Simulation summary

Compound; Symmetry; experiment; Functional; Result
NaMnS2; C2/m; -; r2SCAN; theoretical direct band gap 0.78 eV
LiBO2 (lithium metaborate); Cmc21; LiBO2 (P21/c): optical gap = 7.56 eV (vacuum-UV transmission cutoff), density = 2.18 g/cm³; r2SCANh; "theoretical direct band gap 6.74 eV; mass density 2.18 g/cm3; energy relative to competing phases 26 meV/atom"
NaCuNb2S4; R3m; -; HSE06; theoretical direct band gap 1.00 eV
CaV3O7; Pnma; -; r2SCAN+U; theoretical direct band gap 2.34 eV
Cs3CoFeO5; Ama2; -; r2SCAN+U; theoretical direct band gap 1.64 eV
NaCoF3; P21/m; -; r2SCAN+U; theoretical direct band gap 3.80 eV
hexagonal FeInO3; -; -; HSE06; "theoretical direct band gap 3.09 eV; mass density 6.19 g/cm3"
beta-CsCrI3; Pbcn; -; PBE; theoretical direct band gap 0.49 eV
AgScSeS; R3m; -; HSE06; "theoretical direct band gap 2.76 eV; mass density 4.87 g/cm3; energy relative to competing phases 5 meV/atom"
NaMn2O3(OH); Pc; -; r2SCAN+U+rVV10; theoretical direct band gap 1.98 eV
MnMoN2; Pbcm; -; r2SCAN; theoretical direct band gap 0.66 eV
chalcopyrite silver gallium telluride; -; band gap = 1.31 eV (chalcopyrite, 300 K, direct), density = 6.05 g/cm³ (chalcopyrite, X-ray); HSE06; "theoretical direct band gap 1.19 eV; mass density 5.82 g/cm3; energy relative to competing phases -65 meV/atom"
Na4FeO5; P-1; -; r2SCAN+U; theoretical direct band gap 1.16 eV
Te4Se5; P1; -; HSE06; theoretical direct band gap 0.72 eV
Rb2O2 (rubidium peroxide); Immm; -; HSE06; theoretical direct band gap 3.56 eV
Li2ZnSnSe4; Pc; band gap = 2.0 eV (monoclinic), density = 4.362 g/cm³ (monoclinic, calculated from X-ray cell); HSEsol; "theoretical direct band gap 2.59 eV; mass density 4.40 g/cm3; energy relative to competing phases -16 meV/atom"